According to HSE06 hybrid DFT, Sc_Ge (q = 0) in YScGe2O7 (space group C2, #5) (33-atom supercell) has a computed widest gap near the Fermi level of 4.064 eV, a computed gap between filled and empty levels of 1.810 eV, a net spin moment of the cell of 1 μB and a largest spin moment on one atom of 0.726 μB.

According to DD-r²SCANH, Na2AcYS4 (space group P2/m, #10) has a computed widest gap near the Fermi level of 4.177 eV and a computed gap between filled and empty levels of 4.177 eV.

At the HSE06 hybrid DFT level, Ga_Zn (site 2 of 2) in wurtzite-derived Zn3MoN4 (1-in-12 replacement) (remark: doubtful: a hybrid seldom loses a moment, so this one has probably kept a false state from its start) shows a computed widest gap near the Fermi level of 3.151 eV, a computed gap between filled and empty levels of 0.000 eV, a net spin moment of the cell of 0.000 μB and a largest spin moment on one atom of 0.000 μB.

According to mBEEF, MgPt3O6 (space group Cmmm, #65) has a computed widest gap near the Fermi level of 0.336 eV and a computed gap between filled and empty levels of 0.336 eV.

According to HSE06 hybrid DFT, wurtzite-derived Mg2PN3 has a computed widest gap near the Fermi level of 5.125 eV and a computed gap between filled and empty levels of 5.125 eV. Measurements on Mg2PN3 (Cmc21) find a band gap of 5.3 eV (powder, N K-edge X-ray emission and absorption spectroscopy).

At the HSE06 hybrid DFT level, BaCuBi (space group P6_3/mmc, #194) shows a computed widest gap near the Fermi level of 0.284 eV and a computed gap between filled and empty levels of 0.284 eV.

According to SCAN0, S_Sn (q = 0) (site 3 of 4) in SnSSe (space group P3m1, #156) (36-atom supercell) has a computed widest gap near the Fermi level of 2.261 eV and a computed gap between filled and empty levels of 2.261 eV. In the lab, SnSSe (alloy, P-3m1) shows a band gap of 1.59 eV (nanostructure, diffuse reflectance).

According to rVV10, P_S (site 1 of 4) in Ga5Al3Se4S4 (space group P3m1, #156) (1-in-12 replacement) has a computed widest gap near the Fermi level of 0.353 eV and a computed gap between filled and empty levels of 0.000 eV.

At the evGW0@r²SCAN level, V_I (q = 0) in Li3ClI2 (space group Imm2, #44) (30-atom supercell) shows a computed widest gap near the Fermi level of 3.234 eV and a computed gap between filled and empty levels of 2.582 eV.

According to HSE06 hybrid DFT, LaYO3 (space group P-6m2) has a computed widest gap near the Fermi level of 3.154 eV and a computed gap between filled and empty levels of 3.154 eV.

At the PBEsol0 level, Rb2Mn3S4 (space group Ibam, #72) (remark: not the ground state) shows a computed widest gap near the Fermi level of 3.116 eV, a computed gap between filled and empty levels of 3.116 eV and a largest spin moment on one atom of 4.477 μB.

According to HSE06 hybrid DFT, Sn_Zr in a sheet of ZrPtSSe3 (1-in-6 replacement) has a computed widest gap near the Fermi level of 1.442 eV and a computed gap between filled and empty levels of 1.442 eV.